Computed values

Within HSE06, AcAlF$_6$ (No. 166) is found to have a calculated direct gap E$_g$^dir of 9.81 eV, a ρ of 6.21 g/cc and an energy relative to competing phases of 11 meV/atom.
Sm$_3$GaO$_6$ (No. 36) was studied in HSE06 (remark: 4f levels left out), where its calculated direct gap E$_g$^dir equals 5.50 eV.
Experimentally, ZnIn2S4 (hexagonal, P63mc) has a band gap of 2.4 eV (powder, UV-vis diffuse reflectance). ZnIn2S4 (P21/m) was studied in r²SCAN+rVV10, where its calculated direct gap E$_g$^dir equals 1.90 eV.
Within HSE06, BaScS2Cl (Pnma) is found to have a calculated direct gap E$_g$^dir of 2.05 eV.